Simulation summary

* Br$_{6}$Ga$_{2}$Pb (R3), gallium-site germanium (GeGa) (site 1 of 2), 1 out of 8: TM calculated largest E$_{g}$ near the Fermi energy 1.495 eV, calculated E$_{LUMO}$ − E$_{HOMO}$ 0.595 eV
* Sc5Ga3N8 (P2/m): GW (G0W0 from r²SCAN) calculated largest E$_{g}$ near the Fermi energy 2.167 eV, calculated E$_{LUMO}$ − E$_{HOMO}$ 2.167 eV
* Cd$_{4}$MgTe$_{6}$Zn (P3m1): HSE03 calculated largest E$_{g}$ near the Fermi energy 1.559 eV, calculated E$_{LUMO}$ − E$_{HOMO}$ 1.559 eV
* In5GaP4As2 (P3m1), neutral O interstitial, 36-atom cell: r²SCAN calculated largest E$_{g}$ near the Fermi energy 0.795 eV, calculated E$_{LUMO}$ − E$_{HOMO}$ 0.795 eV
* Mg$_{3}$N$_{8}$Si$_{3}$Y$_{2}$ (Pm), neutral native yttrium interstitial (Y$_{i}$), supercell of 32 atoms: r²SCAN+D3(BJ) calculated largest E$_{g}$ near the Fermi energy 0.818 eV, calculated E$_{LUMO}$ − E$_{HOMO}$ 0.583 eV
* r-BN (R3m): SCAN+rVV10 calculated largest E$_{g}$ near the Fermi energy 4.566 eV, calculated E$_{LUMO}$ − E$_{HOMO}$ 4.566 eV [experiment: optical gap 5.95 eV (3-layer polytype, 8 K, micro-photoluminescence)]
* fergusonite lanthanum niobate (C2/c): HSE calculated largest E$_{g}$ near the Fermi energy 5.162 eV, calculated E$_{LUMO}$ − E$_{HOMO}$ 5.162 eV [experiment: band gap 4.35 eV (monoclinic fergusonite, powder, UV-vis diffuse reflectance)]
* ZrVAt6 (P-31m), neutral Zr interstitial, 24-atom cell: HSE06+D3(BJ) (remark: doubtful) calculated largest E$_{g}$ near the Fermi energy 0.821 eV
* CeLi$_{2}$N$_{2}$ (P$\bar{3}$m1), nitrogen-site oxygen (ON), 1 out of 12: r²SCAN calculated largest E$_{g}$ near the Fermi energy 1.279 eV, calculated E$_{LUMO}$ − E$_{HOMO}$ 0.000 eV
* Bi$_{2}$O$_{2}$Sr$_{5}$ (P4/mmm), strontium-site lutetium (LuSr) (12-fold site), 1 out of 20: r²SCAN calculated largest E$_{g}$ near the Fermi energy 0.901 eV, calculated E$_{LUMO}$ − E$_{HOMO}$ 0.000 eV
* AcNaTe$_{2}$ (R$\bar{3}$m), neutral sodium-site vacancy (VNa), supercell of 28 atoms: GGA-PBEsol calculated largest E$_{g}$ near the Fermi energy 1.562 eV, calculated E$_{LUMO}$ − E$_{HOMO}$ 0.000 eV
* trirutile magnesium tantalate: DSH calculated largest E$_{g}$ near the Fermi energy 5.323 eV, calculated E$_{LUMO}$ − E$_{HOMO}$ 5.323 eV [experiment: optical gap 4.28 eV (at an unstated temperature, from the absorption edge in transmission, on a single crystal)]
* tetragonal Ca3AsClBr2 (#123), Ge at the As position (Ge_As), 1 in 4: HSE (remark: doubtful) calculated largest E$_{g}$ near the Fermi energy 1.311 eV, calculated E$_{LUMO}$ − E$_{HOMO}$ 0.417 eV
* Ba$_{2}$Pd$_{4}$S$_{7}$Sb (P1), dopant pair: middle: HISS calculated largest E$_{g}$ near the Fermi energy 0.774 eV, calculated E$_{LUMO}$ − E$_{HOMO}$ 0.774 eV
* B1 cadmium(II) sulfide, cadmium-site ruthenium (RuCd), 1 out of 27: r²SCAN (remark: doubtful) calculated largest E$_{g}$ near the Fermi energy 0.235 eV [experiment: undoped CdS (wurtzite, P63mc): band gap 2.42 eV (at Γ)]
* GaIn$_{2}$P$_{3}$ (Pmm2): LMBJ calculated largest E$_{g}$ near the Fermi energy 1.738 eV, calculated E$_{LUMO}$ − E$_{HOMO}$ 1.738 eV
* AsCa$_{2}$H (Cmcm): HSE calculated largest E$_{g}$ near the Fermi energy 1.780 eV, calculated E$_{LUMO}$ − E$_{HOMO}$ 1.780 eV
* Al$_{4}$As$_{5}$In$_{4}$P$_{3}$ (Cm), neutral indium antisite on the aluminum site (InAl) (next to 4 As), supercell of 32 atoms: HSE calculated largest E$_{g}$ near the Fermi energy 1.580 eV, calculated E$_{LUMO}$ − E$_{HOMO}$ 1.580 eV
* SrPb3Ti4O12 (Amm2), neutral O interstitial, 40-atom cell: HSE (remark: doubtful: the cell isn't fully relaxed) calculated largest E$_{g}$ near the Fermi energy 3.377 eV, calculated E$_{LUMO}$ − E$_{HOMO}$ 3.377 eV
* Ge$_{3}$HfO$_{8}$ (P2/m), neutral oxygen-site vacancy (VO) (site 2 of 4), supercell of 48 atoms: r²SCAN calculated largest E$_{g}$ near the Fermi energy 1.366 eV, calculated E$_{LUMO}$ − E$_{HOMO}$ 1.366 eV
* Ga$_{3}$InSe$_{4}$ (Pmm2): HSE12 calculated largest E$_{g}$ near the Fermi energy 1.918 eV, calculated E$_{LUMO}$ − E$_{HOMO}$ 1.918 eV
* BaCaTe$_{3}$Zn (Cmcm), neutral tellurium-site vacancy (VTe) (6-fold site), supercell of 36 atoms: HSEsol calculated largest E$_{g}$ near the Fermi energy 1.998 eV, calculated E$_{LUMO}$ − E$_{HOMO}$ 1.998 eV
* ClF$_{2}$NaSn (P2$_{1}$/m): HISS calculated largest E$_{g}$ near the Fermi energy 5.078 eV, calculated E$_{LUMO}$ − E$_{HOMO}$ 5.078 eV
* cubic zinc telluride, zinc-site titanium (TiZn), 1 out of 16: r²SCANh calculated largest E$_{g}$ near the Fermi energy 1.820 eV, calculated E$_{LUMO}$ − E$_{HOMO}$ 1.820 eV, total magnetic moment per cell 2 Bohr magnetons, largest atomic spin magnetic moment 1.669 Bohr magnetons [experiment: undoped ZnTe (F-43m): band gap 2.26 eV (bulk)]